Calculated properties

Q: What does r²SCAN+rVV10 give for TiCuZn2 (P4/mmm, #123)?
A: The energy of formation is -0.14 eV per atom.

Task: estimate the r²SCAN+D3 result for 2H-LiNbS2.
Answer: volume 15.5 Å³ per atom
In the lab, it shows a volume of 15.49 Å³/atom (diffraction).